We ran HSE06@PBE on a (001) slab of tetragonal CaWO4 (calcium tungsten oxide) (I41/a) (8.6 Å thick film) and found that its theoretical band gap is 5.80 eV.
In the lab, CdSe (P63mc) shows a volume of 28.05 Å³/atom (diffraction). We ran DFT-r2SCAN on sphalerite-type CdSe and found that its volume is 28.9 Å³ per atom.
We ran DFT-PBEsol on trigonal La-Y-Pd-Zn compound LaYPd5Zn5 (P3m1) and found that its density of states within about 0.4 eV of the Fermi level is 0.421 states/eV per atom.
When triclinic Ga3AsPSb (P1) is calculated with PBEsol+D3, the volume is 23.6 Å³ per atom.
When the (110) surface of SnGeSe2 (Cmc21) (4.2 Å film) is calculated with DFT (LDA), the surface energy is 0.34 J/m².
We ran DFT-PBE on a (010) slab of orthorhombic Fe-Co compound Fe3Co (Cmmm) (4.0 Å thick film) and found that its density of states within about 0.2 eV of the Fermi level is 0.933 states/eV per atom, its spin polarisation near the Fermi level is -48.22 % and its largest spin moment on one atom is 2.625 μB.
Measurements on BN (R3m) find an optical gap of 6.15 eV (film, 1 layer, 4 K, deep-UV reflectance contrast). We ran HSE06@PBE on an isolated sheet of rhombohedral BN (layer count 1) and found that its theoretical band gap is 5.65 eV.
We ran PET-MAD-S 1.6 (machine-learned potential) on orthorhombic Ti2Cu2Na4S7Cl (Pmm2) (intermediate pair configuration) (remark: doubtful: the cells may differ in a second way, such as a distortion that only some of them made, so their differences needn't come from the stated change) and found that its interaction energy of the pair (negative for attraction) is 0.152 eV.
We ran DFT (LDA) on Be2Br3Cl (Cm) and found that its theoretical band gap is 5.16 eV.
When the (010) surface of CoPtSi2 (Pmc21) (5.9 Å film) is calculated with DFT-r2SCAN, the mean distance to the nearest neighbour is 2.261 Å, the distance between the film's outermost nuclei is 4.630 Å and the shortest distance between two atoms is 2.227 Å.
When a neutral Pd vacancy in kotulskite (PdTe) (P63/mmc) (32-atom cell, Pd-rich) is calculated with AM05 (remark: doubtful: it includes the strain energy of another functional's geometry), the formation energy is 0.60 eV.
When a (100) slab of tetragonal TaRuN (tantalum ruthenium nitride) (P4/nmm) (6.0 Å thick film) is calculated with DFT-PBE, the surface energy is 2.59 J/m².
When a neutral H interstitial in GeSi3C3Sn (P3m1) (32-atom cell, from the pure elements) is calculated with MACE-MPA-0 (machine-learned potential), the formation energy is 1.02 eV.
We ran DFT-PBE on a (11-20) slab of trigonal InGaAlAs3 (indium gallium aluminum arsenide) (P3m1) (4.2 Å thick film) and found that its ionization potential is 5.34 eV.
We ran DFT (LDA) on a Sb substitutional on Se (next to 3 Pt) in trigonal HfPtSe4 (hafnium platinum selenide) (P-3m1) (6.25% Sb substitution) and found that its density of states within about 0.4 eV of the Fermi level is 0.299 states/eV per atom.
We ran DFT-PBEsol on a (110) slab of cubic Mg-Ni-Ga compound MgNi2Ga (Fm-3m) (6.2 Å thick film) and found that its density of states within about 0.2 eV of the Fermi level is 0.581 states/eV per atom.
When monoclinic Se5S (C2) is calculated with MACE-MPA-0+D3(BJ) (machine-learned potential) (remark: doubtful: it relaxed to a cell whose proportions differ from the given one's by over 8%), the formation energy is 0.00 eV per atom.
We ran DFT-PBE on Sb substituting for V in HfVO4 (Pmn21) (1 in 4) and found that its substitution energy is 3.05 eV.
We ran DFT-PBE on a (001)-oriented slab of HfSi (hafnium silicide) (thickness of about 8 Å, with substitution of the outermost Hf by Pt) and found that its work function is 4.82 eV.
We ran DFT-PBE on a neutral Al vacancy defect in rhombohedral AlGaAsSb (R3m) (28 atoms per supercell) and found that its mean outward shift of the defect site's first shell of neighbours is -0.183 Å and its largest shift of a host atom is 0.413 Å.
When an isolated sheet of hexagonal WSeTe (P63mc) (layer count 2) is calculated with HSEsol (remark: doubtful), the electron affinity is 3.16 eV.
We ran PBE+D3(BJ) on a neutral Al vacancy defect in rhombohedral Al-Cu compound AlCu (R-3m) (32 atoms per supercell) (remark: doubtful: the k-mesh, or the interpolation on it, may be too coarse) and found that its density of states within about 0.4 eV of the Fermi level is 0.338 states/eV per atom.
Experiment gives AlAs (F-43m) a volume of 22.67 Å³/atom (diffraction). We ran DFT-PBEsol on WZ AlAs and found that its volume is 22.9 Å³ per atom.
When neutral Ir on the Si site in orthorhombic PtIrGeSi (Pmc21) (supercell size: 32 atoms, reference: pure elements) is calculated with DFT-PBEsol, the formation energy is 3.89 eV.